DFT results

## CsCl-type magnesium monoxide
GGA-PBEsol results
theoretical band gap: 2.47 eV
observed: MgO (Fm-3m): band gap 7.7 eV (direct, optical)

## TiSiO4 in Cmmm, on the lattice of SnSiO4
GW (G₀W₀@HSE06) results
theoretical band gap: 3.05 eV

## WPdPt in Cmcm, on the lattice of WPdNi
r²SCAN results
theoretical band gap: 0.00 eV

## AlIrF6 in R-3
TPSS results
theoretical band gap: 2.61 eV

## Cd3Mg2Te5 in I-4m2, ε_[100] = +2.4%, uniaxial
HSE results
theoretical band gap: 2.05 eV
observed: Cd0.6Mg0.4Te (alloy, F-43m): band gap 2.35 eV (film, 5 K)

## MgNa2Se4Zr in P2/m
HSE12 results
theoretical band gap: 1.78 eV

## CuAgN2C2O2 in C2/m
DD-r2SCANH results
theoretical band gap: 4.13 eV

## B19 IrMo, ε_[001] = -3%, uniaxial
HSE results
theoretical band gap: 0.00 eV
observed: unstrained IrMo (Pmma): band gap 0 eV (a metal, no gap)

## BaZnGa in P63/mmc, on the lattice of SrZnGa
HSE results
remark: doubtful: it relaxed to a cell whose proportions differ from the given one's by over 8%
theoretical band gap: 0.00 eV

## Al2GaIn2N5 in R3m, ε_[1-100] = +2%, uniaxial
HSE results
theoretical band gap: 1.87 eV

## V2AlC MAX phase in P63/mmc, -1.5% biaxial strain in the (10-10) plane
optPBE-vdW results
theoretical band gap: 0.00 eV
observed: unstrained V2AlC (MAX phase, P63/mmc): band gap 0 eV (a metal, no gap)

## HfNiSi in I4/mmm
GGA-PBEsol results
theoretical band gap: 0.00 eV